We ran r²SCAN on Zn2Al [Cmmm] (with the lattice vectors of Ag2Al) and found that its density of states N(E) averaged over approximately E_F ± 0.2 eV is 0.316 states/eV per atom.
We ran PBEsol on HSE06 bands + spin-orbit coupling on AlBN2 [P3m1] (under 2 GPa pressure) and found that its orientation-averaged electron mobility at 300 K is 146.1 cm²/Vs, its electron mobility in the ab plane at 300 K is 103.3 cm²/Vs and its c-axis component of the electron mobility tensor at 300 K is 231.6 cm²/Vs.
We ran PBEsol on AlGa3Se4 [C2] and found that its E_f is -0.49 eV per atom.
We ran PBEsol on InGa3P2Sb2 [P3m1] (biaxial ε_∥ = +3%, (0001) plane) and found that its calculated bandgap energy is 0.00 eV.
When niobium(IV) selenide [P4_2/mnm] (under 2.5 GPa pressure) is calculated with HSE06 (remark: without LO-TO splitting), the highest phonon wavenumber at q = 0 (without LO–TO splitting) is 302 cm^-1.
When Ga2STe2 [Imm2] is calculated with HSE06, the calculated bandgap energy is 2.42 eV.
We ran r²SCAN on Al6P5As [C222] (under uniaxial strain of +0.8% in the [010] direction) and found that its length of lattice vector a is 5.491 Å, its b lattice parameter is 16.65 Å, its c is 5.491 Å, its ρ is 2.591 g/cm³, its average distance from each atom to its closest neighbor is 2.380 Å and its minimum first-shell distance around Al is 2.373 Å.
When Sc6InGa2S3 [C2/m] is calculated with MACE-MPA-0 (machine-learned potential), the S-wave velocity of the polycrystalline material is 3.242 km s⁻¹ and the θ_D from elastic constants is 396.5 K.
We ran LDA on InAl3Sb3As [P3m1] and found that its elastic stiffness coefficient c44 is 23.61 GPa, its Poisson's ratio ν_H in the Hill approximation is 0.283, its empirically estimated Vickers hardness is 4.277 GPa, its longitudinal sound velocity v_l (polycrystalline) is 4.466 km s⁻¹, its S-wave velocity of the polycrystalline material is 2.455 km s⁻¹ and its θ_D from elastic constants is 268.0 K.
We ran PBEsol on PdPt2Bi2 [R-3m] (biaxial ε_∥ = +2%, (0001) plane) and found that its calculated bandgap energy is 0.00 eV.
When YSc6AlN8 [Cmmm] is calculated with r²SCAN, the E_f is -1.99 eV per atom.
We ran r²SCAN+D3(BJ) on tantalum(IV) fluoride [I4/mmm] (biaxial ε_∥ = -1%, (001) plane) and found that its density of states N(E) averaged over approximately E_F ± 0.2 eV is 0.449 states/eV per atom, its E(ε) − E(0) is 3.108 meV atom⁻¹ and its mean biaxial stress (tension positive) is -3.661 GPa.
We ran PBEsol on MgNiO2 [I4_1/amd] (remark: not the ground state) and found that its elastic stiffness coefficient c13 is 110.9 GPa, its elastic stiffness coefficient c33 is 323.9 GPa, its elastic stiffness coefficient c44 is 94.38 GPa, its max. atomic spin moment m_s is 1.395 Bohr magnetons, its Poisson's ratio ν_H in the Hill approximation is 0.270 and its longitudinal sound velocity v_l (polycrystalline) is 7.658 km s⁻¹.
We ran LDA on HfGe2N4 [I-42d] (remark: doubtful: it includes the strain energy of another functional's geometry) and found that its formation energy referenced to the I-43d phases of Hf3N4 and Ge3N4 is 107.4 meV atom⁻¹.
When Ra2SrBr6 [P-62m] (with the lattice vectors of Ba2SrBr6) is calculated with PBE0, the calculated lowest direct band-gap energy E_dir is 5.510 eV.
We ran MACE-MPA-0 (machine-learned potential) on Ga4B2As3Sb3 [P3m1] (+1% biaxial strain in the (0001) plane) and found that its E(ε) − E(0) is 1.318 meV atom⁻¹ and its mean biaxial stress (tension positive) is 0.923 GPa.
We ran r²SCAN+SOC on InSnI3 [C2/m] and found that its E_f is -0.65 eV per atom.
We ran TM on rutile niobium(IV) oxide [P4_2/mnm] and found that its cell volume per atom is 11.8 Å^3/atom. Experiment gives NbO2 (I41/a) a volume of 11.59 Å³/atom (diffraction).
When Al6PAs2Sb3 [P3m1] (biaxial ε_∥ = -1.5%, (0001) plane) is calculated with M05, the calculated lowest direct band-gap energy E_dir is 1.655 eV.
We ran HSE06+D3(BJ) on WNbS2Se2 [P-6m2] and found that its calculated bandgap energy is 0.00 eV.
We ran r²SCAN on Lu3ScS4F4 [I4mm] and found that its CBM effective mass is 0.45 mₑ.
We ran r²SCAN on NaSbSe2 [R-3m] (biaxial ε_∥ = +0.75%, (11-20) plane) (remark: without LO-TO splitting) and found that its highest phonon wavenumber at q = 0 (without LO–TO splitting) is 191 cm^-1.
We ran r²SCAN on Hf4AgN2S [P-6m2] and found that its ρ_ab (phonon-limited, 300 K) is 35.84 uOhm cm, its phonon-induced electrical resistivity in the c direction at 300 K is 86.22 uOhm cm, its electron-phonon coupling strength λ is 0.536 and its electron mean free path at 300 K is 4.329 nm.
We ran r²SCAN on Be4GeSn [R-3m] and found that its E_f is 0.41 eV per atom.
We ran PBEsol on caesium hexafluorozirconate [P-3m1] (remark: without LO-TO splitting) and found that its highest phonon wavenumber at q = 0 (without LO–TO splitting) is 562 cm^-1.
We ran PBEsol on Mn2RhB2 [Cmmm] ([010]–[001] shear strain: +1.5%) and found that its lowest Γ-point phonon frequency excluding acoustic modes (imaginary reported as negative) is 137.2 cm^-1.
We ran r²SCAN on GaAlP2 [P3m1] ([1-100]–[0001] shear strain: +2.4%) and found that its average distance from each atom to its closest neighbor is 2.358 Å, its minimum first-shell distance around P is 2.354 Å and its maximum first-shell P–neighbour separation r_max is 2.378 Å.
When Ca2Ga2In [Immm] is calculated with PET-MAD-S 1.6 (machine-learned potential), the cell volume per atom is 25.0 Å^3/atom.
We ran HSE12s on stannite Cu2CdGeSe4 [I-42m] (+1.6% uniaxial strain along [100]) and found that its calculated lowest direct band-gap energy E_dir is 1.135 eV, its E(ε) − E(0) is 0.823 meV atom⁻¹ and its tension-positive uniaxial stress is 0.720 GPa. Measurements on unstrained Cu2CdGeSe4 (I-42m) find a band gap of 1.14 eV (powder, external quantum efficiency edge).
We ran vdW-DF2 on Rb2NaCaF6 [Fm-3m] (under 6 GPa pressure) (remark: without LO-TO splitting) and found that its highest phonon wavenumber at q = 0 (without LO–TO splitting) is 483 cm^-1.
When Al3B2P3N2 [R3m] is calculated with PBEsol, the E_f is -0.21 eV per atom.
When Rb2LiSbCl6 [Fm-3m] (with the lattice vectors of Rb2LiAlCl6) is calculated with WC, the calculated lowest direct band-gap energy E_dir is 3.345 eV.